ordered GaSe0.5S0.5 (R3m), [1-100] axis strained uniaxially by +1% by r2SCAN+D3(BJ) (remark: doubtful) → c lattice constant 47.26 angstrom
2H-TaS2, [11-20] axis strained uniaxially by -1.5% by r2SCAN+D3(BJ) → c lattice constant 12.12 angstrom, D_calc 7.110 g/cm^3, avg. NN distance rNN 2.457 angstrom, shortest center-to-vertex distance in the S coordination polyhedron 2.457 angstrom, d_max from S to its first coordination shell 2.471 angstrom, average strain perpendicular to the loading direction 0.302 % [measured: unstrained TaS2 (2H(a), P63/mmc): a = 3.315, c = 12.1 Å; unstrained TaS2 (hexagonal, P63/mmc): density = 6.86 g/cm³]
BaGa (R-3m), [11-20] axis strained uniaxially by +3% by r²SCAN → c lattice constant 27.54 angstrom, D_calc 4.263 g/cm^3, avg. NN distance rNN 3.008 angstrom, shortest center-to-vertex distance in the Ba coordination polyhedron 3.460 angstrom, d_max from Ba to its first coordination shell 3.561 angstrom, average strain perpendicular to the loading direction -0.339 %
In2PbI4 (C2/m) by PBEsol (remark: doubtful) → c lattice constant 8.807 angstrom
RbKZn2Sb2 (P-3m1) by HSE06 (remark: doubtful: two programs disagree under PBEsol) → c lattice constant 11.01 angstrom
TaWGeSi3 (P4mm), ε_biax = -1.6% in the (100) plane by r²SCAN → c lattice constant 7.936 angstrom, D_calc 10.27 g/cm^3, avg. NN distance rNN 2.610 angstrom, shortest center-to-vertex distance in the Ta coordination polyhedron 2.632 angstrom, d_max from Ta to its first coordination shell 2.685 angstrom, (100) out-of-plane strain 1.201 %
LaInTe2 (R3m), +1% uniaxial strain along [11-20] by r²SCAN → c lattice constant 24.64 angstrom, D_calc 5.509 g/cm^3, avg. NN distance rNN 3.278 angstrom, shortest center-to-vertex distance in the Te coordination polyhedron 3.216 angstrom, d_max from Te to its first coordination shell 3.617 angstrom, average strain perpendicular to the loading direction -0.310 %
Eu2Ag2Al (Immm) by PBEsol (remark: doubtful) → c lattice constant 9.198 angstrom
PbSnSSe (R3m), -3% biaxial strain in the (0001) plane by r²SCAN (remark: doubtful) → c lattice constant 21.41 angstrom, D_calc 6.939 g/cm^3, avg. NN distance rNN 2.933 angstrom, shortest center-to-vertex distance in the S coordination polyhedron 2.894 angstrom, d_max from S to its first coordination shell 2.969 angstrom, (0001) out-of-plane strain 3.068 %
K2Bi2O5 (P1) by PBEsol → c lattice constant 6.332 angstrom, average distance d_avg from K to the 6 nearest atoms 2.852 angstrom
Al4PAs2Sb (I-42m), [100] axis strained uniaxially by +1% by r²SCAN → c lattice constant 11.42 angstrom, D_calc 3.579 g/cm^3, avg. NN distance rNN 2.440 angstrom, shortest center-to-vertex distance in the P coordination polyhedron 2.386 angstrom, d_max from P to its first coordination shell 2.386 angstrom, average strain perpendicular to the loading direction -0.318 %
Cd2Zn3S2Se3 (R3m), +2% biaxial strain in the (11-20) plane by HSE06 → c lattice constant 51.29 angstrom, D_calc 4.866 g/cm^3, avg. NN distance rNN 2.474 angstrom, shortest center-to-vertex distance in the Cd coordination polyhedron 2.540 angstrom, d_max from Cd to its first coordination shell 2.676 angstrom, (11-20) out-of-plane strain -1.571 %
Sn2CGe (P6_3mc), ε_biax = -1.2% in the (10-10) plane by r²SCAN → c lattice constant 13.06 angstrom, D_calc 6.167 g/cm^3, avg. NN distance rNN 2.315 angstrom, shortest center-to-vertex distance in the Ge coordination polyhedron 2.522 angstrom, d_max from Ge to its first coordination shell 2.605 angstrom, (10-10) out-of-plane strain 0.871 %
CoPtF6 (R-3), ε_biax = +1.6% in the (10-10) plane by HSE06 → c lattice constant 13.85 angstrom, D_calc 5.758 g/cm^3, avg. NN distance rNN 1.948 angstrom, shortest center-to-vertex distance in the Co coordination polyhedron 2.037 angstrom, d_max from Co to its first coordination shell 2.050 angstrom, (10-10) out-of-plane strain -1.262 % [measured: unstrained CoPtF6 (LiSbF6 type, R-3): density = 6.09 g/cm³ (powder); unstrained CoPtF6 (R-3): a = 5, c = 13.81 Å (diffraction)]
Ti2Rh (I4/mmm), ε_biax = +0.5% in the (100) plane by r²SCAN → c lattice constant 9.855 angstrom, D_calc 7.186 g/cm^3, avg. NN distance rNN 2.681 angstrom, shortest center-to-vertex distance in the Rh coordination polyhedron 2.681 angstrom, d_max from Rh to its first coordination shell 2.681 angstrom, (100) out-of-plane strain -0.347 % [measured: unstrained Ti2Rh (MoSi2 type, I4/mmm): a = 3.078, c = 9.882 Å; unstrained Ti2Rh (phase not stated): density = 6.76 g/cm³]
K4IBrCl2F4 (Amm2), ε_biax = -1.5% in the (001) plane by r²SCAN (remark: doubtful: two programs disagree under PBEsol) → c lattice constant 20.13 angstrom, d_max from Cl to its first coordination shell 2.675 angstrom, (001) out-of-plane strain 2.194 %